Formula & Space group & System & Method & Remark & Result & measured \\
\hline
ScInAl$_2$N$_4$ & P-4m2, no. 115 & P = 5 GPa & r2SCAN+rVV10 & - & theoretical E$_{gap}$ 2.49 eV & - \\
InGaPSb & R3m & +2.4% uniaxial strain along [0001] & r2SCAN+rVV10 & - & near-Fermi-level density of states (DOS, window half-width ≈ 0.2 eV) 0.065 states/eV per atom; E$_{strained}$ − E$_{unstrained}$ 5.194 meV per atom; σ$_{uniaxial}$ (tensile > 0) 2.516 GPa & - \\
NbVB4 & Pmmm & 1 + 1 superlattice & PET-OMAD-S (machine-learned potential) & - & enthalpy of formation -0.76 eV per atom & - \\
B2 TiCo & Pm-3m & +6.75% shear strain between [001] and [110] & r2SCAN+SOC & - & magnetization M 0.44 μB per atom & - \\
HfTa2AlC4 & Pmmm & - & r2SCAN-L & - & near-Fermi-level density of states (DOS, window half-width ≈ 0.2 eV) 0.198 states/eV per atom & - \\
In$_3$GaAsSb$_3$ & R3m, no. 160 & - & PET-MAD-S 1.6 (machine-learned potential) & - & elastic tensor component C$_{44}$ 20.62 GPa; isotropic Poisson ratio (VRH) 0.288; empirically predicted hardness H$_V$ 3.474 GPa; longitudinal sound velocity v$_l$ (polycrystalline) 3.719 km/s; S-wave velocity of the polycrystalline material 2.031 km/s; Debye characteristic temperature from elastic data 212.9 K & - \\
TaPt & P4/nmm, no. 129 & - & SCAN & - & near-Fermi-level density of states (DOS, window half-width ≈ 0.2 eV) 0.432 states/eV per atom; avg. Fermi velocity v$_F$ 5.978 10⁵ m/s & - \\
CuGaCl4 & I-4 & - & HSE & - & volume 28.3 Å^3/atom & CuGaCl4 (P-42c): volume 24.90 Å³/atom (288 K, diffraction) \\
Be$_2$Hg$_4$Se$_5$Te & P3m1, no. 156 & - & PET-OMAD-S (machine-learned potential) & - & enthalpy of formation -0.24 eV per atom & - \\
Cd$_4$SSe$_2$Te & P-4m2, no. 115 & - & r²SCAN & - & lowest optical phonon frequency at Γ (imaginary shown as negative) 32.45 cm⁻¹; average κ$_L$ at 300 K 4.294 W/m·K; lattice thermal conductivity perpendicular to the c axis at 300 K 4.606 W/m·K; c-axis component of the lattice thermal conductivity tensor at 300 K 3.669 W/m·K; orientation-averaged phonon thermal conductivity at 300 K for isotopically pure material 4.355 W/m·K & - \\
ZrIrGe & P-62m, no. 189 & - & MACE-MPA-0 (machine-learned potential) & without LO-TO splitting & maximum zone-center phonon frequency (no LO-TO splitting) 229 cm⁻¹ & - \\
TaInSe$_2$ & P-6m2, no. 187 & - & SCAN+rVV10 & - & enthalpy of formation -0.68 eV per atom & - \\
LiFeF$_6$ & R-3, no. 148 & - & AK13 & - & magnetization M 0.38 μB per atom & - \\
InAg & P63/mmc & - & HSE & without LO-TO splitting & maximum zone-center phonon frequency (no LO-TO splitting) 166 cm⁻¹ & - \\
Ba$_4$MgTe$_5$ & R-3m, no. 166 & - & PET-OMAD-S (machine-learned potential) & - & volume 38.2 Å^3/atom & - \\
In$_5$AlP$_4$As$_2$ & P3m1, no. 156 & (0001)-plane biaxial strain: +0.8% & DD-RSH-CAM & - & theoretical E$_{gap}$ 1.23 eV & - \\
Ca$_2$RhNiZn & Imm2, no. 44 & P = 3 GPa & r²SCAN & - & maximum distance from Ca to its first-shell neighbors 3.473 Å; relative volume variation -3.739 % & - \\
Hf4S2Se5Te & P3m1 & - & r2SCAN+D3(BJ) & - & lowest optical phonon frequency at Γ (imaginary shown as negative) 14.19 cm⁻¹ & - \\
TiRuV$_2$N$_4$ & P3m1, no. 156 & - & r²SCAN & - & volume 10.6 Å^3/atom & - \\
HfPtZn$_2$ & Fm-3m, no. 225 & - & MACE-MPA-0 (machine-learned potential) & - & isotropic shear modulus μ (Hill approximation) 32.33 GPa; Hill Young's modulus E$_H$ 90.04 GPa; isotropic Poisson ratio (VRH) 0.393 & - \\
Ba4CuPdO6 & C2/m & - & r²SCAN & - & lowest optical phonon frequency at Γ (imaginary shown as negative) 88.09 cm⁻¹ & - \\
NbZr3C2N2 & Cmmm & - & PET-OMAD-S (machine-learned potential) & without LO-TO splitting & maximum zone-center phonon frequency (no LO-TO splitting) 620 cm⁻¹ & - \\
InGa3S4Te2 & P1 & - & r²SCAN & - & volume 27.2 Å^3/atom & - \\
BeCd$_3$Te$_4$ & I-42m, no. 121 & - & LAK & - & volume 33.4 Å^3/atom & - \\